Calculated properties

PBEsol run on MoP3TaTi (space group P3m1, No. 156) finished: volume per atom = 14.8 A^3/atom
PBEsol run on c-BN, +3.6% uniaxial strain along [001] finished: volume per atom = 6.0 A^3/atom; vs experimental value: unstrained BN (F-43m): volume 5.91 Å³/atom (diffraction)
r²SCAN run on TeS3 (space group R-3c) finished: volume per atom = 21.6 A^3/atom
PBE run on Pt finished: volume per atom = 15.6 A^3/atom; vs experimental value: volume 15.08 Å³/atom (diffraction)
PET-OMAD-S (machine-learned potential) run on B3 AlP, +0.8% biaxial strain in the (110) plane finished: volume per atom = 20.7 A^3/atom
PET-OMat-S (machine-learned potential) run on ordered Sn0.25Si0.75 (space group P-4m2, No. 115), -1.6% uniaxial strain along [100] finished: volume per atom = 23.6 A^3/atom
LDA run on zinc-blende GaN (space group F-43m) finished: volume per atom = 11.5 A^3/atom; vs experimental value: GaN (P63mc): volume 11.52 Å³/atom (diffraction)
r²SCAN run on MgNa5 (space group P-62m, No. 189) finished: volume per atom = 33.4 A^3/atom
r²SCAN run on C2VZr (space group P4/mmm, No. 123) finished: volume per atom = 11.1 A^3/atom
PBEsol run on ordered Rb0.5Li0.5I (space group P4/mmm, No. 123) finished: volume per atom = 39.7 A^3/atom
r²SCAN run on L12 Ni3Ge (space group Pm-3m), at 8 GPa finished: volume per atom = 10.7 A^3/atom
PBEsol run on B2PSb (space group R3m, No. 160), -3% uniaxial strain along [0001] finished: volume per atom = 14.3 A^3/atom
PET-OMat-S (machine-learned potential) run on ordered Mg0.5Zn0.5S0.5Se0.5 (space group P3m1, No. 156), -1.5% biaxial strain in the (0001) plane finished: volume per atom = 23.0 A^3/atom
PBEsol run on AlCNb2 MAX phase (space group P63/mmc, No. 194) finished: volume per atom = 14.3 A^3/atom
PET-OMat-S (machine-learned potential) run on LaZn (space group Pm-3m, No. 221), -1.5% biaxial strain in the (110) plane finished: volume per atom = 26.0 A^3/atom; vs experimental value: unstrained LaZn (Pm-3m): volume 26.37 Å³/atom (diffraction)
PET-OMAD-S (machine-learned potential) run on TaW2 (space group I4/mmm, No. 139) finished: volume per atom = 16.3 A^3/atom
PBEsol+SOC run on B1 CZr finished: volume per atom = 12.7 A^3/atom; vs experimental value: volume 12.98 Å³/atom (298 K, diffraction)
Stillinger-Weber (force field) run on zinc-blende SZn (space group F-43m, No. 216), at 2.5 GPa finished: volume per atom = 19.2 A^3/atom; vs experimental value: SZn (F-43m) at ambient pressure: volume 20.51 Å³/atom (diffraction)
r²SCAN run on ordered W0.6Mo0.4 (space group I4/mmm, No. 139) finished: volume per atom = 15.8 A^3/atom
MACE-MPA-0 (machine-learned potential) run on AlCu2Ru (space group F-43m, No. 216) finished: volume per atom = 12.8 A^3/atom
PBEsol run on Heusler ScNi2Sn (space group Fm-3m) finished: volume per atom = 14.7 A^3/atom; vs experimental value: volume 15.10 Å³/atom (diffraction)
PET-MAD-S 1.6 (machine-learned potential) run on hexagonal La2O3 (space group P-3m1), at 2.5 GPa finished: volume per atom = 15.9 A^3/atom; vs experimental value: La2O3 (Ia-3) at ambient pressure: volume 18.62 Å³/atom (diffraction)
rSCAN run on KNa2Sb (space group Fm-3m, No. 225) finished: volume per atom = 28.8 A^3/atom
PBEsol run on beta-CSi finished: volume per atom = 10.3 A^3/atom; vs experimental value: volume 10.35 Å³/atom (diffraction)